DFT results

When Hf2Zn2SO5 (space group P1) is calculated with r²SCAN, the average electron effective mass is 0.39 m₀.

When wurtzite SiGe (space group P63mc) (at 1 GPa) is calculated with HSE06, the theoretical VBM–CBM gap is 1.0 eV. In experiments on Si0.5Ge0.5 (alloy, amorphous), the optical gap is 1.45 eV (film, hydrogenated a-Si,Ge:H, about 50 at.% Ge, glow discharge, Tauc plot).

We ran SevenNet-l3i5 (machine-learned potential) on CeTeCl (space group P4/nmm) and found that its formation energy per atom is -1.8 eV/atom.

When Na2GeBr2Cl2 (space group Cmmm) (+2% uniaxial strain along [010]) is calculated with r²SCAN (remark: without LO-TO splitting), the highest optical phonon frequency at Γ is 210 1/cm.

When Sn2GeSi5 (space group P3m1) is calculated with r²SCAN, the length of lattice vector a is 4.051 angstrom, the c is 13.44 angstrom, the crystal density is 3.916 g/cm^3 and the avg. NN distance rNN is 2.454 angstrom.

When AuRu2Y3 (space group P4/mmm) (+3% uniaxial strain along [100]) is calculated with GGA-PBEsol (remark: without LO-TO splitting), the highest optical phonon frequency at Γ is 217 1/cm.

When Cu3Sn4 (space group C2/m) (+2.25% shear strain between [100] and [010]) is calculated with r²SCAN (remark: without LO-TO splitting), the highest optical phonon frequency at Γ is 184 1/cm.

We ran AM05 on SrTiGe (space group P4/nmm) (remark: doubtful) and found that its net spin moment is 0.0 μ_B/atom.

When orthorhombic copper metagermanate (-0.5% uniaxial strain along [010]) is calculated with HSE06+D3(BJ) (remark: not the ground state), the atomic volume is 12 Å^3/atom. As measured, unstrained CuGeO3 (Pmma) has a volume of 11.98 Å³/atom (diffraction).

We ran HSE06 on MgRb2Cl4 (space group I4/mmm) and found that its theoretical VBM–CBM gap is 6.2 eV.

When MnBaCs2Br6 (space group P-3m1) (on the lattice of Cs2SrMnBr6) is calculated with r²SCANh, the theoretical VBM–CBM gap is 4.2 eV.

When MoW2S5Te (space group Cm) is calculated with rVV10, the theoretical minimum direct band gap is 1.249 eV.